Calculated properties

## ScGe3N5 (P2_1/m)
r²SCAN results
volumetric mass density: 4.83 g/cc
ΔE vs. competing phases: 53 meV/atom
E_coh per atom: 4.96 eV atom⁻¹

## Ca3LaZrNb3O12 (Pc)
r²SCAN results
volumetric mass density: 5.34 g/cc
ΔE vs. competing phases: 106 meV/atom
E_coh per atom: 6.64 eV atom⁻¹
DOS(E_F): 0.09 per eV per atom

## Ge3N4 (trigermanium tetranitride) (Imma), (013) slab
r²SCAN results
remark: may be polar
surface energy γ: 1.89 J m⁻²

## GaGeF7 (P-1)
r²SCAN+rVV10 results
magnetization M: 0.00 μB/atom

## Co2GeAs (P-6m2)
r²SCAN results
remark: the magnetic order is undecided
maximum local magnetic moment: 0.52 Bohr magnetons
saturation magnetization: 0.00 T
spin polarization ratio at the Fermi energy (absolute value): 0.00 %
energy gain of the FM state over the most stable alternative spin configuration: -1 meV per magnetic atom

## Y7B (P2_1)
r²SCAN results
magnetization M: 0.50 μB/atom

## SrCoO2F (P4/nmm)
r²SCAN+U results
volumetric mass density: 4.78 g/cc
ΔE vs. competing phases: 85 meV/atom

## Ni4Si3 (Cmcm)
r²SCAN results
formation energy: -0.42 eV atom⁻¹

## TlBa2IrTa2O9 (P-3m1)
r²SCAN results
magnetization M: 0.00 μB/atom

## HfGe2N4 (Pnma)
r²SCAN results
theoretical bandgap energy: 2.58 eV

## Ba5Ru2O9(O2) (C2/c)
HSE06 results
theoretical smallest valence-to-conduction band separation at the same k-point: 2.71 eV

## VPd4Cu3 (Im-3m)
r²SCAN results
G-modulus: 46 GPa
Young's modulus: 127 GPa

## MgCr3S4 (C2/c)
r²SCAN results
volumetric mass density: 3.78 g/cc
ΔE vs. competing phases: 57 meV/atom
E_coh per atom: 4.03 eV atom⁻¹

## Sb2SiS5 (C2/c)
r²SCAN+rVV10 results
formation energy: -0.45 eV atom⁻¹

## CoFeO3 (R-3)
r²SCAN results
volumetric mass density: 5.81 g/cc
ΔE vs. competing phases: 52 meV/atom
E_coh per atom: 5.04 eV atom⁻¹

## ZnGaSnSb3 (R3m)
r²SCAN+rVV10 results
formation energy: 0.01 eV atom⁻¹

## Ti3Ta3Mn6Ge5Si (Amm2)
r²SCAN results
volumetric mass density: 8.65 g/cc
ΔE vs. competing phases: 20 meV/atom
E_coh per atom: 5.01 eV atom⁻¹
DOS(E_F): 0.38 per eV per atom

## chalcopyrite MgSiAs2 (I-42d)
r²SCAN results
theoretical bandgap energy: 1.52 eV
experiment: optical gap = 1.83 eV (at an unstated temperature)

## Nb2Sb2O7 (C2/c), non-spin-polarized
r²SCAN+rVV10 results
volumetric mass density: 5.73 g/cc
E_coh per atom: 5.81 eV atom⁻¹

## BaSrTiF6 (Imm2)
r²SCAN+U results
remark: the magnetic order is undecided
magnetization M: 0.22 μB/atom

## Ge3ReO8 (Pmn2_1), (010) slab
r²SCAN results
surface energy γ: 1.01 J m⁻²

## L12 Fe3Al (Pm-3m), (111) surface
r²SCAN results
surface energy γ: 2.20 J m⁻²

## Mn3Fe (Immm), (010) slab
r²SCAN results
work function Φ: 4.46 eV

## AgHf2Se4 (P2/m)
r²SCAN+rVV10 results
volumetric mass density: 7.98 g/cc
ΔE vs. competing phases: 116 meV/atom
E_coh per atom: 5.12 eV atom⁻¹
DOS(E_F): 0.34 per eV per atom

## Fe5Si3 (I4/mcm)
PBEsol results
magnetization M: 0.00 μB/atom
experiment: Fe5Si3 (D8_8 (Mn5Si3 type), P63/mcm): saturation moment per atom = 0.606 μB (0 K)

## BaLa2Ga2As4 (P2_1/c)
r²SCAN results
volumetric mass density: 5.67 g/cc
ΔE vs. competing phases: 74 meV/atom
E_coh per atom: 4.20 eV atom⁻¹

## Mn3Ru3Sn2Ge (P-62m)
r²SCAN results
volume per atom: 16.0 Å³/atom

## Sc3InSe6 (P2/c)
r²SCAN+rVV10 results
formation energy: -1.64 eV atom⁻¹

## BaGa2TiO6 (P3m1)
r²SCAN results
volumetric mass density: 5.88 g/cc
ΔE vs. competing phases: 37 meV/atom
E_coh per atom: 5.66 eV atom⁻¹

## MnVF7 (C2/m)
r²SCAN+U results
volumetric mass density: 3.12 g/cc
ΔE vs. competing phases: 19 meV/atom

## Ti3VRu8Ge4 (Pm-3m)
r²SCAN results
remark: the magnetic order is undecided
magnetization M: 0.00 μB/atom

## NiPdF4 (P2_1/c)
r²SCAN+U results
volumetric mass density: 5.88 g/cc
ΔE vs. competing phases: 28 meV/atom